How well do first-principles methods describe GdHg (Pm-3m)?

Lattice constant a: expt.: 3.719 Å (diffraction) | calculated: DFT (PBEsol) 3.691 Å
Volume: expt.: 25.72 Å³/atom (diffraction) | calculated: CHGNet 0.3.0 (machine-learned potential) 26.72 Å³/atom; r2SCAN meta-GGA 25.96 Å³/atom; DFT (PBEsol) 25.15 Å³/atom; DFT (PBE) 26.73 Å³/atom